Computed values

Within DFT (PBE), ordered GaSb0.75As0.25 (Cm) is found to have a mean distance from the Sb site to its 4 nearest neighbours of 2.673 Å.

TaNb3 (Fm-3m) (on the lattice of TaW3) was studied in DFT (PBE), where its computed band gap equals 0.0 eV.

Within AM05, rhombohedral BiFeO3 (R3c) is found to have a net moment of 0.0 μB per atom. Measurements on BiFeO3 (perovskite) find a saturation moment per atom of 0.01 μB (in a saturating field, 5 K, weak ferromagnetism of canted antiferromagnet, epitaxial film, SQUID magnetometry).

Ta2ZrSi3 (P-3m1) was studied in DFT (PBEsol), where its volume equals 17 Å³ per atom.

Within DFT (PBEsol), a sheet of GeBiSbTe4 is found to have a computed band gap of 0.4 eV.

In4CdZnSe8 (C2) (-0.5% uniaxial strain along [001]) was studied in HSE06@PBE, where its computed smallest direct gap equals 1.729 eV.

FeMgPbH6 (F-43m) (at 8 GPa) was studied in DFT (PBEsol), where its lattice constant a equals 6.665 Å, its density equals 6.581 g/cm³, its mean distance to the nearest neighbour equals 1.756 Å, its shortest distance from H to its first shell of neighbours equals 1.585 Å, its longest distance from H to its first shell of neighbours equals 1.585 Å and its change in volume equals -9.637 %.

Within LAK, a sheet of WSSe (+1.6% biaxial strain in its plane) (remark: doubtful) is found to have an electron affinity of 3.8 eV.

Al5GaAs6 (Pmm2) (+2% uniaxial strain along [010]) was studied in r2SCAN+rVV10, where its computed band gap equals 1.6 eV.

Within DFT (PBE), V2Hf3N5 (R-3m) (+1% uniaxial strain along [0001]) is found to have an energy relative to the unstrained cell of 1.127 meV/atom and a uniaxial stress, positive in tension of 2.734 GPa.

TiNiKF7 (Cmcm) was studied in DFT (r2SCAN), where its largest spin moment on one atom equals 1.780 μB.

WS3 (P6/mmm) (at 4 GPa) was studied in GFN1-xTB (tight binding), where its volume equals 26 Å³ per atom.

GeBi3SbTe7 (P3m1) (-0.75% biaxial strain in the (0001) plane) was studied in DFT (LDA), where its mean electron mass equals 0.11 electron masses.

Within DFT (PBE), Sn2LaRbS6 (P4/mmm) is found to have a density of states within about 0.2 eV of the Fermi level of 0.209 states/eV per atom.

PtZrS4 (P2/m) was studied in hybrid DFT (HSE06), where its computed smallest direct gap equals 1.705 eV.

AlGa5N6 (R3) (-2.4% biaxial strain in the (0001) plane, other dimensions held) was studied in HSE06@PBE, where its computed band gap equals 3.9 eV.

Within SevenNet-0+D3(BJ) (machine-learned potential), HfGeO4 (C2/m) is found to have a volume of 13 Å³ per atom. Experiment gives HfGeO4 (I41/a) a volume of 10.34 Å³/atom (diffraction).

WMgSr2O6 (I4/m) (-3% biaxial strain in the (001) plane, other dimensions held) was studied in DFT (PBE), where its mean distance to the nearest neighbour equals 2.059 Å, its shortest distance from O to its first shell of neighbours equals 1.914 Å and its longest distance from O to its first shell of neighbours equals 2.084 Å.

Within GFN1-xTB (tight binding), BN (Fmm2) (+0.75% biaxial strain in the (010) plane) is found to have a lowest optical phonon at the zone centre (negative if imaginary) of 643.0 cm⁻¹.

Within LDA (VWN), GaInSeTe (R3m) (-1.5% biaxial strain in the (0001) plane) is found to have a computed band gap of 0.5 eV.

Within DFT (PBE), cubic SnBaO3 (+2.4% biaxial strain in the (110) plane, other dimensions held) is found to have a lowest optical phonon at the zone centre (negative if imaginary) of 94.02 cm⁻¹.

Within BLYP+U, GaSc3Cu4O8 (P-3m1) is found to have a computed smallest direct gap of 2.072 eV.

Within DFT (PBE), CrTaCN (R3m) (remark: doubtful) is found to have a density of states within about 0.2 eV of the Fermi level of 0.194 states/eV per atom and a spin polarisation near the Fermi level of -87.43 %.

Within DFT (LDA), TaNb3Se8 (P2/m) (+0.75% uniaxial strain along [100]) is found to have a density of states within about 0.4 eV of the Fermi level of 0.632 states/eV per atom.

Within DFT (LDA), CdHg5Se6 (C2) (remark: doubtful: it relaxed to a cell whose proportions differ from the given one's by over 8%) is found to have a volume of 24 Å³ per atom.

8H-SiC (+2% biaxial strain in the (0001) plane) was studied in DFT (PBEsol), where its strain normal to the (0001) plane equals -0.412 %.

GaAl2N3 (Cm) (+1.2% biaxial strain in the (001) plane) was studied in DFT (PBE), where its lattice constant a equals 11.72 Å, its lattice constant b equals 3.197 Å, its lattice constant c equals 7.423 Å, its density equals 4.100 g/cm³, its mean distance to the nearest neighbour equals 1.920 Å and its shortest distance from Ga to its first shell of neighbours equals 1.968 Å.

Within DFT (PBEsol), Hf2FeNaO6 (Amm2) (remark: not the ground state; doubtful) is found to have a mean electron mass of 3.93 electron masses.

Within BLYP, TaLiO3 (P4/mbm) is found to have a computed band gap of 2.3 eV. As measured, TaLiO3 (R3c) has a band gap of 4.7 eV.

Within DFT (r2SCAN), CsCl-type AlRu (on the lattice of RuGa) is found to have a mean distance to the nearest neighbour of 2.598 Å and a mean distance from the Al site to its 8 nearest neighbours of 2.598 Å.

Within PET-OMat-S (machine-learned potential), Al3GaIn4N8 (Cm) is found to have a shear modulus (Hill average) of 77.57 GPa, a Young's modulus (Hill average) of 197.5 GPa, a Poisson's ratio (Hill average) of 0.273, a Vickers hardness (empirical estimate) of 11.71 GPa, a longitudinal speed of sound in a polycrystal of 6.651 km/s and a transverse speed of sound in a polycrystal of 3.717 km/s.

Cu2Co (Fm-3m) was studied in DFT (PBEsol), where its density of states within about 0.2 eV of the Fermi level equals 1.735 states/eV per atom, its mean Fermi velocity equals 1.563 10⁵ m/s, its spin polarisation near the Fermi level equals -77.94 % and its largest spin moment on one atom equals 1.467 μB.